crystal  space group  theory  remark  energy of formation [eV/atom]  expt.
Ga6AsSb5  Cm  PET-OMAD-S (machine-learned potential)  -  -0.14  -
Ti2TaCo6Pt3  Pmm2  PET-OMat-S (machine-learned potential)  -  -0.47  -
SnCdCa  P-62m  revPBE  doubtful: it includes the strain energy of another functional's geometry  -0.42  -
YSc2Al2N5  R3m  LDA  doubtful: it includes the strain energy of another functional's geometry  -1.90  -
SnZnMg14  Amm2  revTPSS  doubtful: it includes the strain energy of another functional's geometry  -0.02  -
Al2Ga3InP6  P3m1  LDA  -  -0.44  -
Ta2ZrMgO8  Cm  GGA-PBEsol  doubtful: it includes the strain energy of another functional's geometry  -2.97  -
cubic V3Si  -  GGA-PBEsol  -  -0.52  formation enthalpy -186 kJ/mol
TaSbSe5  I4mm  AM05  doubtful: it includes the strain energy of another functional's geometry  0.05  -
TiHfO4  R-3m  vdW-DF-cx  doubtful: it includes the strain energy of another functional's geometry  -3.31  TiHfO4 (orthorhombic alpha-PbO2 type, disordered, Pbcn): formation enthalpy -2034 kJ/mol (powder, 298 K, oxide-melt solution calorimetry with tabulated oxide enthalpies)
Nb2LuLaO8  C2  MACE-MPA-0+D3(BJ) (machine-learned potential)  -  -3.31  -
CrNbN2  P-6m2  PET-OMat-S (machine-learned potential)  -  -0.73  -
TiZrPbSnO6  Pmm2  r²SCAN  doubtful: it includes the strain energy of another functional's geometry  -2.62  -
Sn3MgO4  P4/mmm  GGA-PBE  -  -1.30  -
GaPb3  Fm-3m  GGA-PBE  -  0.09  -
Zr3SiO8  Immm  RPBE  doubtful: it includes the strain energy of another functional's geometry  -2.87  -
BiMg2Cl  R3m  GGA-PBEsol  -  -0.58  -
CsGeBrI2  Cm  WC  doubtful: it includes the strain energy of another functional's geometry  -1.09  -
Gd2CoGe2  C2/m  PBE+U  -  -0.70  -
Sn5S3Se7  P3m1  SevenNet-0+D3(BJ) (machine-learned potential)  -  -0.45  -
Ir3Mo3Ge2Si  P-6  GGA-PBE  doubtful: it includes the strain energy of another functional's geometry  -0.20  -
Ta2MgPbN4  I-4m2  PET-OMat-S (machine-learned potential)  -  -0.29  -
Al2PtTi3Hf3  Amm2  rSCAN  doubtful: it includes the strain energy of another functional's geometry  -0.45  -
Si3GeSn2  Imm2  r²SCAN  -  0.13  -
Ca2KCsP2  Pmmm  LDA  -  -0.61  -
Ni2Pt3Fe5  P4/mmm  GGA-PBEsol  -  -0.11  -
W3TaC2N2  Pmm2  GGA-PBEsol  -  -0.58  -
pyrite-type PtBi2  Pa-3  r²SCAN  -  -0.27  -
Nb2BaSrO6  P4/mmm  MACE-MPA-0 (machine-learned potential)  -  -2.91  -
ZnHgS2  P-6m2  MACE-MPA-0 (machine-learned potential)  -  -0.26  -
MnCrSr3O7  Aea2  PBE+U  -  -2.66  -
CdMgCl4  P2/m  PBEsol+D3  -  -1.65  -